According to r²SCAN, Cu1 Hf1 Ir2 Zr2 (C2/m) has a density of states within about 0.4 eV of the Fermi level of 0.597 states/eV per atom.
According to optB88-vdW, Pd6 Ta1 Te1 (P4/mmm) has a density of states within about 0.4 eV of the Fermi level of 0.532 states/eV per atom.
According to r2SCAN+D3(BJ), In substituting for Hf (next to 3 Se and 3 Te) in Hf2 Se4 Sn1 Te2 (P3m1) (on 1 of 8 sublattice sites) has a density of states within about 0.4 eV of the Fermi level of 0.182 states/eV per atom.
According to r²SCAN, As substituting for Bi in Au4 Bi1 In1 Sb2 (I4/mmm) (on 1 of 4 sublattice sites) has a density of states within about 0.4 eV of the Fermi level of 0.443 states/eV per atom.
At the HSE06 level, VB3 (C2/m) shows a density of states within about 0.4 eV of the Fermi level of 0.134 states/eV per atom.
According to vdW-DF, a neutral Y antisite on the Zn site in Si4 Y3 Zn2 (C2/m) (27-site supercell) has a density of states within about 0.4 eV of the Fermi level of 0.361 states/eV per atom.
At the HSEsol level, Al5 Hf3 Hg1 Nb6 (Pmc2₁) (far configuration) shows a density of states within about 0.4 eV of the Fermi level of 0.566 states/eV per atom.
At the HSEsol level, a neutral vacancy on the Al sublattice (next to 2 Ag, 4 Al and 6 Ti) in Ag1 Al4 Ti3 (P2/m) (32-site supercell) shows a density of states within about 0.4 eV of the Fermi level of 0.545 states/eV per atom.
At the PBEsol level, Cu1 In1 Pd4 (C2/m) shows a density of states within about 0.4 eV of the Fermi level of 0.595 states/eV per atom.
According to PBEsol+SOC, Re substituting for Mo in Mo1 Ni5 (F4̄3m) (on 1 of 4 sublattice sites) has a density of states within about 0.4 eV of the Fermi level of 1.074 states/eV per atom.
According to r²SCAN, Ag3 Co3 Ni2 (Cmmm) has a density of states within about 0.4 eV of the Fermi level of 0.741 states/eV per atom, a spin polarisation near the Fermi level of -62.96 %, a largest spin moment on one atom of 2.065 μB and an orbital moment of the most magnetic element of 0.080 μB.
According to rVV10, Rh3 Ta1 (P6₃/mmc) has a density of states within about 0.4 eV of the Fermi level of 0.798 states/eV per atom.
At the HSE06 level, N5 Ta1 Y4 (I4) shows a density of states within about 0.4 eV of the Fermi level of 0.190 states/eV per atom.
At the rev-vdW-DF2 level, a neutral vacancy on the P sublattice (site 1 of 3) in Ni3 P4 Ru1 Y2 (P4̄m2) (30-site supercell) shows a density of states within about 0.4 eV of the Fermi level of 0.517 states/eV per atom.
According to r2SCAN+rVV10, MnSnSb2O8 (Cmmm) (remark: not the ground state) has a density of states within about 0.4 eV of the Fermi level of 0.156 states/eV per atom, a spin polarisation near the Fermi level of 89.09 % and a largest spin moment on one atom of 4.224 μB.
According to r²SCAN, a neutral vacancy on the S sublattice in N2 S1 Zr3 (P6₃/mmc) (48-site supercell) has a density of states within about 0.4 eV of the Fermi level of 0.342 states/eV per atom.
At the r²SCAN level, C15 GdNi₂ shows a density of states within about 0.4 eV of the Fermi level of 0.598 states/eV per atom, a spin polarisation near the Fermi level of 17.91 % and a largest spin moment on one atom of 6.893 μB.
At the r²SCAN level, Ba substituting for Sr (9-fold site) in In1 Ir2 Si1 Sr2 (P4mm) (on 1 of 8 sublattice sites) shows a density of states within about 0.4 eV of the Fermi level of 0.439 states/eV per atom.
According to PBEsol, Cr substituting for Ni in B2 NiAl (Pm-3m) (6.25% Cr) has a density of states within about 0.4 eV of the Fermi level of 0.522 states/eV per atom, a spin polarisation near the Fermi level of -6.56 %, a net spin moment of the cell of 1.069 μB and a largest spin moment on one atom of 0.960 μB.
At the HSE06 level, Sc substituting for In in rock-salt indium(II) selenide (Sc doping level: 3.7%) (remark: doubtful: the k-mesh, or the interpolation on it, may be too coarse) shows a density of states within about 0.4 eV of the Fermi level of 0.272 states/eV per atom.
At the SOGGA level, Pt substituting for Co in inverse Heusler Mn₂CoGe (on 1 of 8 sublattice sites) (remark: doubtful) shows a density of states within about 0.4 eV of the Fermi level of 0.757 states/eV per atom, a spin polarisation near the Fermi level of 66.53 %, a net spin moment of the cell of 25.01 μB and a largest spin moment on one atom of 2.718 μB.
According to r2SCAN+SOC, Al substituting for Sn (site 1 of 3) in La1 Pt1 Sn2 (P2₁/m) (on 1 of 16 sublattice sites) has a density of states within about 0.4 eV of the Fermi level of 0.359 states/eV per atom.
At the PBEsol level, K1 O8 S2 V1 (C2/m) shows a density of states within about 0.4 eV of the Fermi level of 0.272 states/eV per atom, a spin polarisation near the Fermi level of 100 % and a largest spin moment on one atom of 1.621 μB.
At the PBEsol level, Cd substituting for Pd in Ir2 Pd1 Y3 (C2/m) (on 1 of 4 sublattice sites) shows a density of states within about 0.4 eV of the Fermi level of 0.493 states/eV per atom.
At the r2SCAN+SOC level, Al5 W1 (P6₃22) shows a density of states within about 0.4 eV of the Fermi level of 0.186 states/eV per atom.
According to HISS, Sc6AsS5 (C2/m) has a density of states within about 0.4 eV of the Fermi level of 0.372 states/eV per atom.
According to HSE06, a neutral Cu antisite on the Zn site (site 1 of 3) in Cu3 La2 Mg1 Zn4 (P4̄m2) (40-site supercell) has a density of states within about 0.4 eV of the Fermi level of 0.608 states/eV per atom.
According to r2SCAN+rVV10, a neutral Zn vacancy in NiAu2Zn (P4/mmm) (32-atom cell) (remark: doubtful) has a density of states within about 0.4 eV of the Fermi level of 0.467 states/eV per atom.
At the SG4 level, neutral H in an interstitial position in Nb2 Ti3 (I4/mmm) (25-site supercell) shows a density of states within about 0.4 eV of the Fermi level of 1.442 states/eV per atom.
According to r²SCAN, a neutral native Na interstitial in Na1 Se8 Ti5 (C2/m) (28-site supercell) has a density of states within about 0.4 eV of the Fermi level of 0.651 states/eV per atom.
According to PBEsol, Se substituting for Te in AgTeF6 (P-31c) (1 in 4) has a density of states within about 0.4 eV of the Fermi level of 0.194 states/eV per atom.
As measured, Ni3Al (Pm-3m) has an ordered moment of 0.075 μB (cubic Cu3Au type (L1_2), for Ni, magnetisation). At the r²SCAN level, L12 trinickel aluminide shows a density of states within about 0.4 eV of the Fermi level of 0.629 states/eV per atom, a spin polarisation near the Fermi level of -50.51 % and a largest spin moment on one atom of 0.329 μB.